Relaxed structures from a DFT study of AlN (P63mc) with As on 2.78% of the N sites (1.3×10²¹ cm⁻³); periodic array of neutral dopants, at the undoped r2SCAN lattice

They can include metastable forms, forms that only their symmetry keeps from distorting, and reference structures, such as a clean host or a free molecule. Many lattices were held, and may come from another functional.

A doped cell (36 Al, 1 As and 35 N atoms), relaxed in r2SCAN on the undoped crystal's lattice:
72
Lattice="4.6606 -8.0724 0 -9.3212 0 0 0 0 -9.9581" pbc="T T T"
Al -4.66 -0.897 -9.952
Al 0.001 -3.588 -9.932
As -4.66 -6.278 -8.122
N -1.497 -6.285 -8.054
N 1.498 -6.286 -8.053
N -6.235 -3.535 -8.053
N -3.085 -3.535 -8.053
N -7.733 -0.941 -8.053
N -1.587 -0.942 -8.053
N 0.001 -3.587 -8.041
N -4.66 -0.896 -8.044
Al 0.001 -7.177 -7.462
Al -1.558 -4.487 -7.47
Al 1.559 -4.487 -7.47
Al -6.212 -1.793 -7.462
Al -3.108 -1.793 -7.462
Al 0.001 -1.788 -7.47
Al -2.872 -7.31 -7.336
Al 2.874 -7.31 -7.335
Al -4.66 -4.214 -7.336
N 0.001 -7.18 -5.563
N -1.552 -4.484 -5.567
N 1.554 -4.484 -5.567
N -6.209 -1.791 -5.564
N -3.11 -1.791 -5.564
N 0.001 -1.794 -5.567
N -3.055 -7.205 -5.469
N 3.057 -7.204 -5.468
N -4.66 -4.425 -5.468
Al -4.66 -6.278 -5.022
Al 0.001 -3.587 -4.974
Al -4.66 -0.897 -4.963
Al -1.522 -6.262 -4.946
Al 1.523 -6.262 -4.945
Al -6.243 -3.568 -4.945
Al -3.076 -3.568 -4.945
Al -7.765 -0.932 -4.945
Al -1.554 -0.932 -4.945
N -4.66 -6.279 -3.075
N -1.525 -6.26 -3.074
N 1.526 -6.26 -3.074
N -6.243 -3.573 -3.074
N -3.077 -3.573 -3.074
N 0.001 -3.588 -3.067
N -7.769 -0.93 -3.074
N -4.66 -0.897 -3.067
N -1.551 -0.93 -3.074
Al -3.068 -7.198 -2.571
Al 3.069 -7.198 -2.571
Al -4.66 -4.44 -2.571
Al 0.001 -7.176 -2.465
Al -1.545 -4.48 -2.463
Al 1.547 -4.48 -2.463
Al -6.213 -1.793 -2.465
Al -3.107 -1.793 -2.465
Al 0.001 -1.803 -2.463
N -3.055 -7.205 -0.703
N 3.057 -7.205 -0.703
N -4.66 -4.426 -0.703
N 0.001 -7.179 -0.578
N -1.556 -4.486 -0.565
N 1.557 -4.486 -0.565
N -6.211 -1.792 -0.579
N -3.109 -1.792 -0.578
N 0 -1.791 -0.565
Al -4.66 -6.278 -0.424
Al -1.562 -6.29 -0.001
Al 1.563 -6.29 -0.001
Al -6.199 -3.589 -0.001
Al -3.121 -3.589 -0.001
Al -7.762 -0.884 -0.001
Al -1.559 -0.883 -0.001
